orthorhombic ordered AlSnSe1.5S0.5 in Fmm2, uniaxial [010] strain of -3%
functional: PET-OMat-S (machine-learned potential)
volume: 26.1 Å³ per atom

cubic GaCuPdMg in F-43m
functional: DFT-r2SCAN
volume: 14.4 Å³ per atom

tetragonal ZnTe (zinc telluride) in P42/mnm
functional: SevenNet-0 (machine-learned potential)
volume: 30.9 Å³ per atom
measured: ZnTe (F-43m): volume = 28.22 Å³/atom (diffraction)

orthorhombic PdCo3 in Immm
functional: MACE-MPA-0 (machine-learned potential)
volume: 12.2 Å³ per atom

trigonal Nb2HfSi2C5 in P3m1
functional: SevenNet-0 (machine-learned potential)
volume: 13.0 Å³ per atom

rhombohedral CeRb2CsCl6 in R3
functional: DFT-PBEsol
volume: 38.4 Å³ per atom

orthorhombic MoNb3Hf2 in Cmmm
functional: SevenNet-0 (machine-learned potential)
volume: 18.8 Å³ per atom

A15 niobium
functional: DFT-HSE06
volume: 18.4 Å³ per atom
measured: Nb (Im-3m): volume = 17.98 Å³/atom (diffraction)

GaAlB2N4 in Pm
functional: r2SCAN-L
volume: 8.3 Å³ per atom

orthorhombic MgCa2PAs in Cmc21
functional: PET-OMat-S (machine-learned potential)
volume: 24.8 Å³ per atom

CdZn5SSe5 in Cm
functional: Stillinger-Weber (force field)
volume: 23.1 Å³ per atom

tetragonal Al2Ru in I4/mmm
functional: PET-OMAD-S (machine-learned potential)
volume: 13.7 Å³ per atom

rhombohedral CsIS3 in R3m
functional: DFT-PBEsol
volume: 29.9 Å³ per atom

cubic CoRhFeSi in F-43m, uniaxial [001] strain of -1%
functional: HSE12s
volume: 12.4 Å³ per atom

orthorhombic ordered Cs0.5K0.25Rb0.25AuSe in Imm2
functional: DFT-PBEsol
volume: 33.2 Å³ per atom

CsRbMgSe2 in I-4m2
functional: DFT-HSE06
volume: 38.4 Å³ per atom

orthorhombic CuGeTe in Pmn21
functional: r2SCAN+SOC
volume: 21.2 Å³ per atom

orthorhombic Ni2Te in Cmcm
functional: DFT (LDA)
volume: 16.4 Å³ per atom

Rh2AlSi2 in P-3m1
functional: DFT-r2SCAN
volume: 14.4 Å³ per atom

tetragonal Zn3MnTe4 in P-42m, under biaxial strain of -0.8% in the (110) plane
functional: DFT-r2SCAN
volume: 29.0 Å³ per atom

pyrite-type tin dioxide in Pa-3
functional: DFT-HSE06
volume: 11.0 Å³ per atom
measured: SnO2 (P42/mnm): volume = 11.92 Å³/atom (diffraction)

tetragonal In2CuAgTe4 in I-4, pressure: 3 GPa
functional: DFT-PBEsol
volume: 29.6 Å³ per atom

rhombohedral ordered Mg0.4Cd0.6Se0.2Te0.8 in R3m
functional: DFT-PBEsol
volume: 32.5 Å³ per atom

tetragonal GaCu2Rh in P4/mmm, uniaxial [110] strain of +2%
functional: DFT-PBEsol
volume: 12.6 Å³ per atom